Task: estimate the MACE-MPA-0 (machine-learned potential) result for monoclinic Sr₂Sc₄SO₇ (C2/m).
Answer: volume 13.8 Å³ per atom

Q: What does SevenNet-l3i5 (machine-learned potential) give for monoclinic Fe₄RhPt intermetallic (P2/m)?
A: The volume is 12.9 Å³ per atom.

Q: What does r2SCAN give for Y2IrNi (Amm2)?
A: The volume is 20.8 Å³ per atom.

Q: What does PET-OMat-S (machine-learned potential) give for Sc3As2S (C2/c)?
A: The volume is 19.7 Å³ per atom.

Q: What does r2SCAN give for Ca6Sc2Cu5Au3 (I4mm)?
A: The volume is 21.4 Å³ per atom.

Task: estimate the SevenNet-0 (machine-learned potential) result for InBiO2 (R-3m).
Answer: volume 17.5 Å³ per atom

Q: What does r2SCAN+rVV10 give for orthorhombic molybdenum triselenide (MoSe₃) (Cmcm)?
A: The volume is 24.2 Å³ per atom.

Task: estimate the SevenNet-0 (machine-learned potential) result for TaTi2C3 (P-3m1).
Answer: volume 10.6 Å³ per atom

Q: What does MACE-MPA-0 (machine-learned potential) give for Ti5MoRu4 (P4/mmm)?
A: The volume is 14.8 Å³ per atom.

Q: What does r2SCAN+D3(BJ) give for trigonal zirconium titanium selenide Zr₂TiSe₆ (P3̄1m)?
A: The volume is 24.3 Å³ per atom.

Task: estimate the PBEsol result for NbPtCuNi3 (R3m).
Answer: volume 12.2 Å³ per atom

Task: estimate the r2SCAN result for rhombohedral perovskite potassium niobate.
Answer: volume 13.0 Å³ per atom
As measured, KNbO3 (P4mm) has a volume of 12.98 Å³/atom (diffraction).

Q: What does LDA give for orthorhombic HgZn₄SSe₄ (F222)?
A: The volume is 22.0 Å³ per atom.

Task: estimate the MEAM (force field) result for tetragonal Mn₅Fe₂Ni₃ intermetallic (P4/mmm).
Answer: volume 11.8 Å³ per atom

Task: estimate the PBEsol result for monoclinic Sr₆S₅Se (C2/m).
Answer: volume 27.1 Å³ per atom

Task: estimate the rev-vdW-DF2 result for rhombohedral ordered MoSe₁.₇₅S₀.₂₅ (R3m).
Answer: volume 20.3 Å³ per atom

Task: estimate the PET-OMAD-S (machine-learned potential) result for orthorhombic Sr₃Pd₃GaSn₂ intermetallic (Amm2).
Answer: volume 22.9 Å³ per atom

Task: estimate the PBEsol result for monoclinic potassium iron gallium hydride KFeGaH₆ (C2).
Answer: volume 10.3 Å³ per atom

Q: What does PET-OMat-S (machine-learned potential) give for orthorhombic Mg₂Pb₃Se₃TeS (Imm2)?
A: The volume is 27.2 Å³ per atom.

Task: estimate the SevenNet-l3i5 (machine-learned potential) result for cubic Nb₂MoCo intermetallic (Fm3̄m).
Answer: volume 15.6 Å³ per atom

Task: estimate the r2SCAN result for YRuO4 (P21/c).
Answer: volume 11.8 Å³ per atom

Task: estimate the r2SCAN result for LaY3Lu2N6 (C2).
Answer: volume 14.9 Å³ per atom

Task: estimate the r2SCAN result for orthorhombic Cs₂Na₄CuAgO₄ (Cmmm).
Answer: volume 18.3 Å³ per atom

Q: What does PBEsol give for tetragonal Fe₂PtPdNi₂ intermetallic (P4/mmm)?
A: The volume is 12.4 Å³ per atom.